DFT results

We ran r²SCAN, from the optical spectrum on Sc5HfTi2N8 in P2/m, #10 and found that its plasma energy of the free electrons is 4.56 eV.
We ran r²SCAN+rVV10, from the optical spectrum on NaSc3S4 in R-3m and found that its plasma energy of the free electrons is 3.27 eV.
We ran r²SCAN, from the optical spectrum on LiTi6N8 in Fm-3m and found that its plasma energy of the free electrons is 4.76 eV.
We ran r²SCAN, from the optical spectrum on NH4WO3 in P-4m2, #115 and found that its plasma energy of the free electrons is 5.18 eV.
When La9Cu4Pd5O18 in P4/mmm, #123 is calculated with r²SCAN, from the optical spectrum, the plasma energy of the free electrons is 4.13 eV.
When NiCu3Ga4Al4 in I-42m, #121 is calculated with r²SCAN, from the optical spectrum, the plasma energy of the free electrons is 7.93 eV.
When Zr2TiS3Cl3 in Pmmn, #59 (wavelength: 633, thickness: 10) is calculated with r²SCAN+rVV10, from the optical spectrum, the plasma energy of the free electrons is 3.04 eV.
When ScZr2N3 in P6_3/mmc, #194 is calculated with r²SCAN+rVV10, from the optical spectrum, the plasma energy of the free electrons is 4.81 eV.
We ran r²SCAN, from the optical spectrum on CsCuScTe3 in Cmcm, #63 and found that its plasma energy of the free electrons is 2.25 eV.
We ran r²SCAN, from the optical spectrum on K8NbMo7O24 in Pm-3m, #221 and found that its plasma energy of the free electrons is 4.61 eV.
When MgSc3CrZr3N8 in R-3m, #166 (wavelength: 633, thickness: 10) is calculated with r²SCAN, from the optical spectrum, the plasma energy of the free electrons is 4.42 eV.
When Li2Si in Pnma, #62 is calculated with r²SCAN, from the optical spectrum, the plasma energy of the free electrons is 4.23 eV.
We ran r²SCAN, from the optical spectrum on LuC in Fm-3m, #225 (wavelength: 633, thickness: 10) and found that its plasma energy of the free electrons is 7.18 eV.
We ran r²SCAN, from the optical spectrum on CaTh3P3 in Pm-3m, #221 and found that its plasma energy of the free electrons is 3.57 eV.
When Al2WCN2 in R3m, #160 is calculated with r²SCAN, from the optical spectrum, the plasma energy of the free electrons is 3.19 eV.
When Y7In3N2 in Cmmm, #65 is calculated with r²SCAN, from the optical spectrum, the plasma energy of the free electrons is 2.12 eV.
We ran r²SCAN, from the optical spectrum on 1T-tantalum diselenide in P-3m1, #164 and found that its plasma energy of the free electrons is 4.51 eV. As measured, TaSe2 (P63/mmc) has a plasma energy of 0.746 eV (along c, from the spectral weight below 2,000 cm⁻¹, by infrared reflectivity, on a single crystal).
We ran r²SCAN, from the optical spectrum on TiCd2Sb in P4/nmm, #129 and found that its plasma energy of the free electrons is 3.80 eV.
We ran r²SCAN, from the optical spectrum on YSc6Se8 in Immm and found that its plasma energy of the free electrons is 4.09 eV.
When NbV4B6 in Cmmm is calculated with r²SCAN, from the optical spectrum, the plasma energy of the free electrons is 4.21 eV.
When Ti9O2N4 in P-3c1, #165 is calculated with r²SCAN, from the optical spectrum, the plasma energy of the free electrons is 2.81 eV.
When Mg2ZnGa in I4/mcm, #140 is calculated with r²SCAN, from the optical spectrum, the plasma energy of the free electrons is 5.96 eV.
We ran r²SCAN, from the optical spectrum on Cu2In9N8 in I-4m2, #119 and found that its plasma energy of the free electrons is 1.76 eV.
We ran r²SCAN, from the optical spectrum on CaNiIn2 in Cmcm and found that its plasma energy of the free electrons is 4.64 eV.
When Mg13Ti5O12N6 in C2/m, #12 is calculated with r²SCAN, from the optical spectrum, the plasma energy of the free electrons is 2.56 eV.
We ran r²SCAN, from the optical spectrum on Sn3SbO8 in Immm, #71 and found that its plasma energy of the free electrons is 2.85 eV.
When U2V2C3 in C2/m, #12 is calculated with r²SCAN, from the optical spectrum, the plasma energy of the free electrons is 2.06 eV.
We ran r²SCAN, from the optical spectrum on ZnSc8Ti9N18 in P-31m, #162 and found that its plasma energy of the free electrons is 3.59 eV.
We ran r²SCAN, from the optical spectrum on Cu15Si4 in I-43d and found that its plasma energy of the free electrons is 4.23 eV.
When ZrTa3S8 in Pmma, #51 is calculated with r²SCAN, from the optical spectrum, the plasma energy of the free electrons is 1.28 eV.
When CaLuHf2N4 in Imma, #74 is calculated with r²SCAN, from the optical spectrum, the plasma energy of the free electrons is 4.97 eV.
When CaAg6Mg2Ge4O12 in C2/m is calculated with r²SCAN, from the optical spectrum, the plasma energy of the free electrons is 3.60 eV.